revTPSS run on trigonal Fe2Mn3Pt [P-3m1], (0001) plane strained biaxially by -3.6%, remaining dimensions unchanged finished: density of states N(E) averaged over approximately E_F ± 0.2 eV = 0.679 states/eV per atom, electron spin polarization in an energy window around E_F = 73.52 %, largest local magnetic moment (spin contribution) = 2.637 Bohr magnetons
r2SCAN run on SrWF6 [R-3m] (remark: doubtful: the cell is unstable against strain in DFT) finished: elastic constant C11 = 84.01 GPa, elastic constant C12 = 67.67 GPa, elastic constant C13 = 42.75 GPa, elastic constant C33 = 126.7 GPa, elastic constant C44 = -31.48 GPa
DD-PBE0 run on hexagonal BaSn3O4 [P-62c] finished: calculated minimum vertical band gap = 2.741 eV
TM run on IrAlO4 [Pmmn] finished: calculated band-gap energy = 0.00 eV
r2SCAN run on tetragonal KLaI4 [P4/mmm] finished: directionally averaged hole effective mass (harmonic mean) = 0.699 m_e, isotropic shear modulus μ (Hill approximation) = 8.07 GPa, Hill-averaged Young's modulus = 21.32 GPa, elastic constant C11 = 38.08 GPa, elastic constant C12 = 26.67 GPa, elastic constant C13 = 7.46 GPa
LDA run on FeAl [Pm-3m], +3% shear strain between [001] and [110] finished: density of states N(E) averaged over approximately E_F ± 0.2 eV = 1.138 states/eV per atom, ⟨v_F⟩ = 3.195 10⁵ m/s, electron spin polarization in an energy window around E_F = -54.84 %, largest local magnetic moment (spin contribution) = 0.606 Bohr magnetons, E_strained − E_unstrained = 4.994 meV per atom, shearing stress (τ) = 4.791 GPa [experimental value: unstrained FeAl (Pm-3m): ordered moment 0 μB (for Fe)]
r2SCAN run on rhombohedral BC2V6 [R-3], (0001) in-plane biaxial strain of -0.5% finished: density of states N(E) averaged over approximately E_F ± 0.2 eV = 0.702 states/eV per atom, E_strained − E_unstrained = 0.921 meV per atom, average in-plane stress (tensile positive) = -2.669 GPa
MACE-MPA-0 (machine-learned potential) run on Cu6In2BiSb [P-6m2] finished: lowest zone-center optical phonon frequency (negative if imaginary) = -32.43 cm^-1
HSE06 run on infinite-layer SrCuO2 [P4/mmm], (100) in-plane biaxial strain of -3.6% finished: density of states N(E) averaged over approximately E_F ± 0.2 eV = 0.143 states/eV per atom, E_strained − E_unstrained = 22.05 meV per atom, average in-plane stress (tensile positive) = -8.346 GPa
HSE06 run on rhombohedral Cd3Be2Se4Te [R3m] finished: V/N = 25.2 Å3/atom
HSE06 run on PbMgAsO4F [C2/c] finished: mean Pb-site bond distance (CN = 7) = 2.614 Å
HSE06 run on trigonal MgNdNi2P2 [P-3m1] finished: magnetic moment = 0.55 μB per atom
PBEsol run on tetragonal Fe2AuCo2NiGa2 [P-4m2] finished: lowest zone-center optical phonon frequency (negative if imaginary) = 91.34 cm^-1
r2SCAN run on orthorhombic Mg2Hg3SeSTe3 [C222_1] finished: effective mass of electrons = 0.09 m_e
PBEsol run on KTlCdSnSe4 [I222] (remark: without LO-TO splitting) finished: top zone-centre optical mode = 233 cm^-1
HSE06+D3 run on cubic GeH4 [I-43m] (remark: doubtful: two programs disagree under rev-vdW-DF2) finished: lattice parameter along the a axis = 5.397 Å
MACE-MPA-0 (machine-learned potential) run on Ce2CoNiN [P4/mmm] (remark: without LO-TO splitting) finished: top zone-centre optical mode = 619 cm^-1
PBEsol run on trigonal Mg2SiO4 [P-3m1], (0001) in-plane biaxial strain of -0.8% finished: effective mass of electrons = 0.40 m_e
HSE06 run on chalcopyrite MgSiP2, uniaxial strain ε = -1.5% along [110] finished: V/N = 20.6 Å3/atom [experimental value: unstrained MgSiP2 (I-42d): volume 20.65 Å³/atom (diffraction)]
r²SCAN+D3(BJ) run on Se [R-3m] finished: density ρ = 5.076 g/cc, average nearest-neighbor distance ⟨d_NN⟩ = 2.252 Å, lattice parameter c = 6.789 Å, first-shell ⟨d⟩ at the Se site = 2.252 Å [experimental value: Se (phase not stated): density 4.79 g/cm³ (one of several solid forms)]
DD-RSH-CAM run on hexagonal ZnTiO3 finished: calculated minimum vertical band gap = 6.017 eV [experimental value: band gap 3.1 eV]
rev-vdW-DF2 run on hexagonal Mo3VS8 [P-6m2], at a pressure of 4.5 GPa finished: magnetic moment = 0.04 μB per atom
vdW-DF2 run on CdGaSbSe [R3m] finished: elastic constant C44 = 15.57 GPa, Hill-averaged Poisson ratio = 0.279, longitudinal acoustic velocity (polycrystalline average) = 3.482 km/s, aggregate shear-wave velocity V_S = 1.928 km/s, Debye temperature (elastic) = 200.1 K
HSE06 run on tetragonal LuTaN2O [P4mm], at a pressure of 10 GPa finished: elastic constant C13 = 142.3 GPa, elastic constant C33 = 201.4 GPa, elastic constant C44 = 19.86 GPa, Hill-averaged Poisson ratio = 0.373
r²SCAN+D3(BJ) run on trigonal Ti2PtS6 [P-3m1] finished: isotropic shear modulus μ (Hill approximation) = 31.50 GPa, Hill-averaged Young's modulus = 76.97 GPa, elastic constant C11 = 164.9 GPa, elastic constant C12 = 41.14 GPa, elastic constant C13 = 15.89 GPa
PBEsol+DMFT run on orthorhombic TiZr2N [Immm] finished: calculated band-gap energy = 0.00 eV
PBEsol run on rhombohedral Rh2NiAl4 [R-3m] finished: V/N = 14.1 Å3/atom
r2SCAN run on monoclinic Ga8AsP3Sb4 [C2], same cell size and shape as Al8AsP3Sb4 finished: directionally averaged hole effective mass (harmonic mean) = 0.131 m_e
HSE06 run on monoclinic Sr3MoO6 [C2/m], uniaxial strain ε = -2.25% along [010] finished: longest Mo–X distance (X = first-shell neighbor) = 1.923 Å, average lateral strain = 0.636 %
r2SCAN run on monoclinic MgSiS3 [C2/c] finished: effective mass of electrons = 0.43 m_e
HSEsol run on monoclinic Mn6Fe3Co2Ni [Cc] finished: density of states N(E) averaged over approximately E_F ± 0.4 eV = 0.819 states/eV per atom
rVV10 run on trigonal Mo2Re2S7Se [P3m1] finished: E_form = -0.61 eV/atom